We ran DFT (PBE) on InBi [P4/nmm] (+2.4% uniaxial strain along [001]) and found that its a is 4.928 Å, its cell length c is 5.209 Å, its mass per unit volume is 8.500 g/cm^3, its mean nearest-neighbor separation is 3.156 Å, its shortest Bi–neighbor distance in the first coordination shell is 3.156 Å and its distance from bismuth to the furthest atom in its first coordination sphere is 3.156 Å. Experimentally, unstrained InBi (tetragonal PbO (B10) type, P4/nmm) has a = 5.015 Å (X-ray diffraction).
When Pb2HfNbO6 [P4/mmm, no. 123] is calculated with DFT (PBEsol), the a is 5.761 Å, the cell length c is 4.075 Å, the mass per unit volume is 9.599 g/cm^3 and the mean nearest-neighbor separation is 2.189 Å.
When Pb6SeTe5 [P2/m, no. 10] is calculated with r2SCAN meta-GGA, the a is 7.930 Å, the b lattice parameter is 4.580 Å, the cell length c is 11.22 Å, the mass per unit volume is 7.988 g/cm^3, the mean nearest-neighbor separation is 3.207 Å and the β (conventional cell) is 90.00 degrees.
When ordered Ga0.25Al0.75N [Cm, no. 8] (-1.2% (001) biaxial strain) is calculated with DFT (PBEsol), the a is 11.31 Å, the b lattice parameter is 3.093 Å, the cell length c is 5.437 Å, the mass per unit volume is 4.077 g/cm^3, the mean nearest-neighbor separation is 1.887 Å and the shortest Al–neighbor distance in the first coordination shell is 1.875 Å.
We ran r2SCAN meta-GGA on Hf2Nb2Mo2C5 [Cm, no. 8] and found that its a is 5.543 Å, its b lattice parameter is 9.384 Å, its cell length c is 5.537 Å, its mass per unit volume is 9.778 g/cm^3, its mean nearest-neighbor separation is 2.122 Å and its β (conventional cell) is 110.4 degrees.
We ran DFT (PBEsol) on LiScSTe [Pmm2, no. 25] and found that its a is 4.174 Å, its b lattice parameter is 4.967 Å, its cell length c is 4.182 Å, its mass per unit volume is 4.051 g/cm^3, its mean nearest-neighbor separation is 2.501 Å and its shortest S–neighbor distance in the first coordination shell is 2.412 Å.
When Si3As3N [P6_3/m, no. 176] (+3% (0001) biaxial strain) is calculated with r2SCAN meta-GGA, the a is 9.533 Å, the cell length c is 3.748 Å, the mass per unit volume is 3.637 g/cm^3, the mean nearest-neighbor separation is 2.026 Å, the shortest As–neighbor distance in the first coordination shell is 2.370 Å and the distance from arsenic to the furthest atom in its first coordination sphere is 2.444 Å.
When B2NP [C2/m, no. 12] is calculated with rev-vdW-DF2, the a is 14.40 Å, the b lattice parameter is 2.832 Å, the cell length c is 5.047 Å, the mass per unit volume is 2.268 g/cm^3, the mean nearest-neighbor separation is 1.562 Å and the β (conventional cell) is 108.5 degrees.
We ran DFT (PBE) on Y11Co4In9 [Cmmm, no. 65] and found that its a is 14.46 Å, its b lattice parameter is 21.65 Å and its cell length c is 3.638 Å. In experiments on it, a = 14.386, b = 21.576, c = 3.628 Å (295 K, powder X-ray diffraction, on the paper's own axes).
We ran DFT (PBEsol) on CdAl2Te4 [I-4, no. 82] (under 4 GPa) and found that its a is 5.899 Å, its cell length c is 11.50 Å, its mass per unit volume is 5.617 g/cm^3, its mean nearest-neighbor separation is 2.611 Å and its Te-site bond length averaged over the 3 nearest neighbours is 2.645 Å. Measurements on CdAl2Te4 (I-4) at ambient pressure find a = 6.011, c = 12.21 Å (powder). Measurements on CdAl2Te4 (defect chalcopyrite, I-4) at ambient pressure find a density of 5.1 g/cm³ (structure uncertain).
When a sheet of MoSe2 is calculated with r2SCAN meta-GGA, the a is 3.319 Å, the mean nearest-neighbor separation is 2.532 Å, the thickness excluding van der Waals radii is 3.311 Å, the shortest Mo–neighbor distance in the first coordination shell is 2.532 Å and the distance from molybdenum to the furthest atom in its first coordination sphere is 2.532 Å.
When Au4InBi [R3, no. 146] (+1.5% uniaxial deformation along [0001]) is calculated with DFT (PBEsol), the a is 5.523 Å, the cell length c is 13.77 Å, the mass per unit volume is 15.23 g/cm^3, the mean nearest-neighbor separation is 2.871 Å, the shortest In–neighbor distance in the first coordination shell is 2.990 Å and the distance from indium to the furthest atom in its first coordination sphere is 3.512 Å.